First-principles data

Compound; Symmetry; Case; Functional; Remark; Result; measured
CrPtO2; No. 12; -; PBEsol; -; net magnetic moment 0.00 μB/atom; -
CsKPtF6; No. 216; uniaxial [111] strain of +1%; PBE; -; volume 20.5 Å³/atom; -
orthorhombic ZnSiN2; Pna21; +1.6% biaxial strain in the (010) plane; r2SCAN; -; "energy relative to the unstrained cell 6.799 meV/atom; mean in-plane stress, positive in tension 6.716 GPa"; -
DyBi2O4Cl; No. 123; -; MACE-MPA-0 (machine-learned potential); -; volume 17.3 Å³/atom; volume = 16.52 Å³/atom (diffraction)
LuNbO4; No. 115; -; revPBE; doubtful; mean electron effective mass 0.61 m_e; -
Ge4SSe2Te; No. 6; -; rev-vdW-DF2; -; formation energy -0.22 eV/atom; -
TaTi2MoCN3; No. 156; using the TaMoW2CN3 cell parameters; HSE03; -; net magnetic moment 0.22 μB/atom; -
K6Cl5I; No. 65; -; PBE+D3(BJ); -; calculated band gap 4.64 eV; -
Hf3ZrO8; No. 111; uniaxial [001] strain of -1%; LDA; doubtful; hole mass (harmonic mean over directions) 1.562 m_e; -
zinc blende CdSe; No. 216; -; PBE; -; "shear modulus (Hill average) 14.91 GPa; Young's modulus (Hill average) 40.20 GPa; elastic constant C11 55.73 GPa; elastic constant C12 38.18 GPa; elastic constant C44 21.27 GPa"; "CdSe (F-43m): Young's modulus = 53 GPa (film, on GaSb (211)B substrate, nanoindentation); CdSe (P63mc): shear modulus = 15.3 GPa"
LiScO2; No. 92; -; PBEsol; -; "elastic constant C13 58.70 GPa; elastic constant C33 123.6 GPa; elastic constant C44 30.10 GPa; Poisson's ratio (Hill average) 0.372"; -
NbWMo2Se8; No. 25; (010)-plane biaxial strain: -0.8%; PBE+D3(BJ); -; "energy relative to the unstrained cell 1.894 meV/atom; mean in-plane stress, positive in tension -1.802 GPa"; -
wurtzite AlSb; -; -; GW (G0W0 from PBE); -; calculated band gap 1.44 eV; AlSb (F-43m): band gap = 1.63 eV (300 K, bulk)
MnTe; No. 194; (0001)-plane biaxial strain: -1%; PBEsol; -; "lattice constant a 3.932 Å; density 7.258 g/cm³; mean distance to the nearest neighbour 2.754 Å; shortest distance from Te to its first shell of neighbours 2.754 Å; longest distance from Te to its first shell of neighbours 2.754 Å; strain normal to the (0001) plane 0.763 %"; "unstrained MnTe (NiAs type, P63/mmc): a = 4.12, c = 6.7 Å (composition may deviate from nominal); unstrained MnTe (α, NiAs type, P63/mmc): density = 6.062 g/cm³ (298 K, X-ray unit cell volume)"
MgZnO2; No. 8; -; r2SCAN; -; "lattice constant a 21.35 Å; lattice constant b 3.264 Å; lattice constant c 5.613 Å; density 4.279 g/cm³; mean distance to the nearest neighbour 1.965 Å; β of the conventional cell 105.1 °"; -
TiSi; No. 65; uniaxial [001] strain of -3%; PBEsol; -; calculated band gap 0.00 eV; unstrained TiSi (Pnma): band gap = 0 eV (metallic, no gap)
Ti2Pt2SiGe; No. 115; uniaxial [100] strain of -3.6%; r2SCAN; -; volume 17.0 Å³/atom; -
Nb2TaPdSi4; No. 6; -; PET-OMat-S (machine-learned potential); -; "shear modulus (Hill average) 52.50 GPa; Young's modulus (Hill average) 142.3 GPa; Poisson's ratio (Hill average) 0.356; longitudinal speed of sound in a polycrystal 5.480 km/s; transverse speed of sound in a polycrystal 2.593 km/s; elastic Debye temperature 347.9 K"; -
GaAlP2; R3m; -; PBE; -; "shear modulus (Hill average) 48.94 GPa; Young's modulus (Hill average) 121.9 GPa; elastic constant C11 153.8 GPa; elastic constant C12 47.59 GPa; elastic constant C13 38.14 GPa"; -
TiSnS3Se; P3m1; +0.8% biaxial strain in the (0001) plane; LDA; -; "energy relative to the unstrained cell 1.297 meV/atom; mean in-plane stress, positive in tension 1.250 GPa"; -
WMoO6; No. 11; (001)-plane biaxial strain: -1%; rev-vdW-DF2; -; calculated band gap 0.87 eV; -
Sn3N4; P31c; -; r2SCAN; doubtful: it includes the strain energy of another functional's geometry; formation energy 0.16 eV/atom; -
Sn3Se2Te; No. 71; -; PET-MAD-S 1.6 (machine-learned potential); -; volume 29.1 Å³/atom; -
VCoSi; F-43m; -; HSE06; -; calculated band gap 1.42 eV; -
Pb2ZrTiO6; P4/mmm; -; PBE; -; formation energy -2.33 eV/atom; -
Bi2Se3; Pnma; -2% biaxial strain in the (100) plane; GFN1-xTB (tight binding); -; volume 24.6 Å³/atom; unstrained Bi2Se3 (Pnma): volume = 28.11 Å³/atom (diffraction)
BaAlSiH; P3m1; +1% biaxial strain in the (0001) plane; rSCAN; -; hole mass (harmonic mean over directions) 0.714 m_e; -
Pb2HfTiO6; No. 38; -; PBE; doubtful; hole mass (harmonic mean over directions) 0.593 m_e; -
CuCd4As3; P-6m2; at 1 GPa; LDA; -; density of states within about 0.2 eV of the Fermi level 0.337 states/eV per atom; -
In2Ga3AlN6; No. 156; -; PBEsol; -; mean electron effective mass 0.12 m_e; -
GeSiC2; No. 156; -; PBEsol; -; lowest optical phonon at the zone centre (negative if imaginary) 201.8 cm⁻¹; -
O3-NaScO2; No. 166; (0001)-plane biaxial strain: +3%; PET-OMat-S (machine-learned potential); -; "energy relative to the unstrained cell 19.71 meV/atom; mean in-plane stress, positive in tension 8.341 GPa"; -